Crystal	Space group	System	Functional	Remark	VBM depth below vacuum [eV]	measured
corundum-type In2O3	R-3c	(0001) surface, 4.9 Å film	HSE06@PBE	-	6.77	In2O3 (Ia-3): ionisation energy 8.15 eV
orthorhombic S<sub>2</sub>SeZn<sub>3</sub>(100) slab	Imm2, no. 44	7.7 Å film	PBE+D4	-	5.93	-
tetragonal BaO<sub>6</sub>SnSrTi(100) slab	I-4, no. 82	11.3 Å film	DFT (PBEsol)	-	6.11	-
tetragonal AgO<sub>4</sub>Tc(001) slab	I4<sub>1</sub>/a, no. 88	11.1 Å film	DFT (PBE)	-	7.40	-
trigonal AlAsGaSb(11-20) slab	P3m1, no. 156	4.2 Å film	HSE06@PBE	-	5.70	-
Ge6Si	C2/m	(100) surface, 16.3 Å film, hydrogen-capped	PBE0@PBE	-	5.09	-
hexagonal GeSn(10-10) slab	P6<sub>3</sub>mc, no. 186	11.1 Å film, hydrogen-capped	rev-vdW-DF2	-	4.57	-
monoclinic AsO<sub>4</sub>Sb	P2<sub>1</sub>/m, no. 11	two-dimensional structure, 2 layers	HSE06@PBE	-	7.28	-
S<sub>2</sub>W	-	neutral tungsten vacancy in a sheet, 36-atom cell	HSE06 hybrid DFT	-	6.11	-
rock-salt AgCl(001) slab	-	14.0 Å film	r2SCAN meta-GGA	-	5.71	AgCl (Fm-3m): ionisation energy 6 eV (photoemission threshold)
TiSn3S7Se	-	neutral Sn vacancy (next to 5 S and 1 Se) in a sheet, 36-atom cell	SCAN	doubtful	6.10	-
BiInSe<sub>3</sub>	-	neutral selenium vacancy (next to 3 Bi and 3 In) in a sheet, 35-atom cell	DFT (PBEsol)	doubtful	5.20	-
PbSb2O6-type CaO<sub>6</sub>Sb<sub>2</sub>(11-20) slab	P-31m, no. 162	5.3 Å film	DFT (PBEsol)	-	7.30	-
orthorhombic AsGa<sub>5</sub>NP<sub>3</sub>(100) slab	Imm2, no. 44	3.8 Å film	DFT-LDA	-	5.23	-
orthorhombic GeO<sub>4</sub>Si(100) slab	Pmn2<sub>1</sub>, no. 31	7.0 Å film	HSE06@PBE	-	8.33	-
TiSiC2	P3m1	(11-20) surface, 8.1 Å film	DFT (PBEsol)	-	4.38	-
tetragonal Pb<sub>2</sub>SSe(110) slab	P4/mmm, no. 123	11.9 Å film	r2SCAN+rVV10	-	4.43	-
In2NP	-	(100) film, about 8 Å thick (on the ordered crystal's own axes), with As for the outermost P	DFT-LDA	-	5.43	-
rhombohedral B<sub>6</sub>P(10-11) slab	R-3m, no. 166	9.5 Å film	DFT (PBE)	-	5.76	-
monoclinic Cd<sub>3</sub>S<sub>2</sub>Se<sub>3</sub>Zn<sub>2</sub>(010) slab	Cm, no. 8	4.2 Å film	DFT (PBEsol)	-	6.02	-
monoclinic S<sub>2</sub>Zr(010) slab	P2<sub>1</sub>/c, no. 14	12.7 Å film	DFT (PBEsol)	-	4.14	S2Zr (P-3m1): ionisation energy 6.9 eV (single crystal, (001) face, photoemission threshold)
GaIn<sub>3</sub>Se<sub>3</sub>Te	-	two-dimensional structure	revTPSS	doubtful	5.69	-
trigonal GaN<sub>2</sub>Sc(11-20) slab	P3m1, no. 156	10.1 Å film	DFT (PBEsol)	-	4.40	-
B3 AlSb(110) slab	-	10.9 Å film	revPBE+D3	-	4.78	ionisation energy 5.22 eV ((110) face)
rhombohedral GeMg<sub>4</sub>Si(11-20) slab	R-3m, no. 166	4.5 Å film	DFT (PBEsol)	-	3.80	-
ilmenite-type GeO<sub>3</sub>Zn(11-20) slab	R-3, no. 148	7.5 Å film	HSE06@PBE	-	8.62	-
zinc-blende InP	F-43m	(110) surface, 6.2 Å film	DFT (PBEsol)	-	5.21	ionisation energy 5.68 eV (single crystal, (110) face, photoelectric threshold)
orthorhombic GeO<sub>4</sub>Sn(010) slab	Cmmm, no. 65	13.1 Å film	DFT (PBEsol)	-	7.48	-
theta-Al2O3	C2/m	(100) surface, 17.4 Å film	HSE06@PBE	-	8.15	-
triclinic HfO<sub>4</sub>W(100) slab	P-1, no. 2	5.0 Å film	r2SCAN meta-GGA	-	3.54	-
BiSbSeTe<sub>2</sub>	-	two-dimensional structure	DFT (PBE)	-	5.20	-
orthorhombic Br<sub>3</sub>CsSr(001) slab	Pnma, no. 62	16.2 Å film	WC	-	6.19	-